First-principles data

According to PBEsol, a rhombohedral ZnSiAsBi(11-20) slab in R3m (t_film = 4.2 Å) has an ionization potential of 4.94 eV.
According to RPBE, a monoclinic ordered Ge0.5Si0.5O2(100) slab in C2 (t_film = 4.2 Å) has an ionization potential of 8.03 eV.
According to rev-vdW-DF2, the (100) surface of HfO2 in P42/nmc (16.2 Å film) has an ionization potential of 5.90 eV.
According to RPBE, an orthorhombic Cs2SnBr2I4(110) slab in Imm2 (t_film = 6.9 Å) has an ionization potential of 5.76 eV.
According to r2SCAN+D4, a theta-alumina(001) slab in C2/m (t_film = 21.9 Å) has an ionization potential of 6.89 eV.
According to LDA, a sheet of orthorhombic B3P2N in Cmcm (number of layers: 2) has an ionization potential of 4.68 eV.
At the HSE06@PBE level, a sheet of NbSe2Br2 shows an ionization potential of 5.49 eV.
According to PBE, a monoclinic PdSeS(010) slab in P2_1/c (t_film = 8.5 Å) has an ionization potential of 4.76 eV.
At the optB88-vdW level, a sheet of rucklidgeite (PbBi2Te4) (1-layer) shows an ionization potential of 5.67 eV.
Measurements on AlN (P63mc) find an ionisation energy of 9.5 eV (air-exposed epitaxial film, unchanged after sputter and anneal, synchrotron ARUPS). According to SCAN, a wurtzite aluminum nitride(11-20) slab (t_film = 9.4 Å) has an ionization potential of 6.09 eV.
At the revPBE+D3(BJ) level, a tetragonal ordered In0.5Al0.5Sb(110) slab in I-42d (t_film = 9.0 Å) shows an ionization potential of 4.50 eV.
At the HSE06@PBE level, a trigonal ordered Ga0.5Al0.5N(11-20) slab in P3m1 (t_film = 7.9 Å) shows an ionization potential of 6.57 eV.
At the revPBE level, a tetragonal hafnium germanate(001) slab in I4_1/a (t_film = 7.9 Å) shows an ionization potential of 7.27 eV.
At the PBEsol level, a (11-20) film of ordered Ga0.5Al0.5P (roughly 8 Å in thickness, a {110} face of the cubic parent, outermost phosphorus substituted with antimony) shows an ionization potential of 4.22 eV.
According to LDA, a sheet of hexagonal boron phosphide in P-6m2 (number of layers: 2) (remark: doubtful) has an ionization potential of 5.60 eV.
At the LDA level, a rock-salt lead selenide(001) slab (t_film = 15.6 Å) shows an ionization potential of 4.57 eV.
According to PBEsol, the (11-20) surface of MnZnS2 in P3m1 (7.7 Å film) (remark: not the ground state) has an ionization potential of 4.98 eV.
At the HSEsol level, Ga substituting for Ti in a sheet of ZrTiP2Cl2 (1 in 6) (remark: doubtful) shows an ionization potential of 6.63 eV.
At the LDA level, a tetragonal thallium gallium telluride(101) slab in I4/mcm (t_film = 5.3 Å) shows an ionization potential of 5.06 eV.
In experiments on RbI (Fm-3m), the ionisation energy is 7.12 eV (photoelectric threshold). According to PBE+D4, the (110) surface of CsCl-type RbI in Pm-3m (12.3 Å film) has an ionization potential of 4.94 eV.
At the LDA level, the (10-10) surface of SnGe in P63mc (7.4 Å film, hydrogen-capped) shows an ionization potential of 4.62 eV.
When the (001) surface of TiO2 (P42/mnm) is measured, the ionisation energy is 7.57 eV (single crystal, (001) face, UPS work function plus XPS valence-band edge). According to PBE, the (001) surface of rutile TiO2 in P42/mnm (5.9 Å film) has an ionization potential of 6.88 eV.
At the LDA level, a sheet of rhombohedral SnBiSbTe4 in R3m (1-layer) (remark: doubtful) shows an ionization potential of 5.17 eV.
At the PBE0@PBE level, a 4H-silicon carbide(10-10) slab (5.4-Å-thick slab passivated with hydrogen) shows an ionization potential of 6.09 eV.